Computed values

Task: estimate the PBE+D3 result for a sheet of Sb2STe2 (R3m, no. 160) (3 monolayers) (remark: doubtful).
Answer: work function 3.91 eV
Measurements on Sb2STe2 (R-3m) find a work function of 5 eV (single crystal, (0001) face, two-photon photoemission).

Task: estimate the rev-vdW-DF2 result for a sheet of WSeTe (P63mc) (1 layer) (remark: doubtful).
Answer: ionization potential 5.51 eV

Task: estimate the HSE06@PBE result for the (10-10) surface of wurtzite CdTe (P63mc) (16.2 Å film).
Answer: electron affinity 4.02 eV
Experimentally, CdTe (zinc blende, F-43m) has an electron affinity of 4.3 eV.

Task: estimate the PET-OMat-S (machine-learned potential) result for a neutral Si vacancy (next to 2 C) in Si2CGe (Pmm2) (32-atom cell, from the pure elements).
Answer: formation energy 1.62 eV

Q: What does HSE06 hybrid DFT give for GaAlInP3 (11-20) (P3m1, no. 156) (5.9 Å thin film)?
A: The electron affinity is 4.70 eV.

Task: estimate the SevenNet-0 (machine-learned potential) result for a neutral titanium vacancy (V_Ti) in strontium titanate (Amm2, no. 38) (vs. pure elements, 30 atoms/cell).
Answer: formation energy 14.29 eV

Q: What does DFT-LDA give for tetragonal tin monophosphide (110) (8.1 Å thin film) (remark: doubtful)?
A: The density of states within about 0.2 eV of the Fermi level is 0.565 states/eV per atom.

Task: estimate the DFT (PBEsol) result for TiNbCu2 (001) (P2/m, no. 10) (8.8 Å thin film).
Answer: density of states within about 0.2 eV of the Fermi level 1.159 states/eV per atom